Simulation summary

Task: estimate the r²SCAN+D3(BJ) result for H2O (I41/amd).
Answer: V/N 5.9 A^3/atom
Experiment gives it a volume of 6.20 Å³/atom (diffraction).